Lu2Cu2SrPbSe6 (Amm2) by hybrid DFT (HSE06) => cell length a 10.46 angstrom, b lattice parameter 4.046 angstrom, unit-cell edge length c 13.52 angstrom, theoretical density 7.231 g/cm³, mean nearest-neighbor separation 2.630 angstrom
orthorhombic Ga5NP4 (Imm2) by PET-OMat-S (machine-learned potential) => Hill shear modulus 54.92 GPa, VRH-averaged elastic modulus E 135.0 GPa, ν_VRH 0.229, empirical-model Hv 8.293 GPa, v_L (polycrystal) 6.026 km s⁻¹, v_t (polycrystal) 3.572 km s⁻¹
monoclinic W3TaC2N2 (Cm), +1.6% [001] uniaxial strain, lateral dimensions fixed by SCAN => near-Fermi-level density of states (DOS, window half-width ≈ 0.2 eV) 0.217 states/eV per atom
RbLaS2 (R-3m) by M11 => calculated bandgap energy 7.93 eV [experiment: RbLaS2 (R-3m): band gap = 3.84 eV (doped, band edge in photoluminescence excitation)]
orthorhombic TiLiPO (Pmma) by DFT (PBEsol) => E_f -1.72 eV per atom
stannite SnHgCu2Se4, (001) in-plane biaxial strain of +1.2% by vdW-DF2 => optical reflectivity at a wavelength of 589 nm 29.14 %, refractive index at 589 nm 2.803, optical constant k at λ = 589 nm 1.167, refractive index at 193 nm 1.839, optical constant k at λ = 193 nm 2.013
SrZrSbAsO8 (Cm) by DFT (r2SCAN) => conduction-band effective mass 0.64 mₑ
cubic manganese gallium sulfide Mn2GaS4 (Fd-3m) by DFT (PBEsol) (remark: not the ground state) => near-Fermi-level density of states (DOS, window half-width ≈ 0.4 eV) 0.688 states/eV per atom, spin polarization P close to the Fermi level 8.57 %, c44 37.99 GPa, max. atomic spin moment m_s 3.541 μB, ν_VRH -0.582, v_L (polycrystal) 3.006 km s⁻¹
tetragonal Mg-Pt-Ag compound Mg3PtAg2 (P4/mmm) by DFT (r2SCAN) => E_f -0.45 eV per atom
trigonal PtHfS3Te (P3m1), +4.5% [0001] uniaxial strain by DFT-LDA => strong optical absorption onset E_onset at 10 μm⁻¹ 1.185 eV, optical reflectivity at a wavelength of 589 nm 38.93 %, refractive index at 589 nm 3.668, optical constant k at λ = 589 nm 1.495, refractive index at 193 nm 1.969, optical constant k at λ = 193 nm 2.022
4Hc-TaSe2, (0001) in-plane biaxial strain of +1% by r²SCAN+D3(BJ) => near-Fermi-level density of states (DOS, window half-width ≈ 0.4 eV) 0.647 states/eV per atom, ΔE vs. the undeformed cell 3.035 meV atom⁻¹, average of the two in-plane principal stresses (tension taken as positive) 2.170 GPa
tetragonal ytterbium bismuth oxide YbBiO4 (I41/amd), with the lattice vectors of YbVO4 by DD-r²SCANH (remark: 4f levels left out) => calculated smallest direct gap 3.099 eV
tetragonal LuBaTe2F (P4/mmm) by DFT (PBEsol) => E_f -2.19 eV per atom
Nb3W (Immm) by PET-OMat-S (machine-learned potential) => V/N 17.7 Å³/atom
trigonal AlIn2SbAs2 (P-3m1) by hybrid DFT (HSE06) (remark: doubtful: it includes the strain energy of another functional's geometry) => E_f -0.10 eV per atom
NiAg (Pmma), spins alternating (010) planes by optB88-vdW => near-Fermi-level density of states (DOS, window half-width ≈ 0.4 eV) 1.700 states/eV per atom, max. atomic spin moment m_s 0.000 μB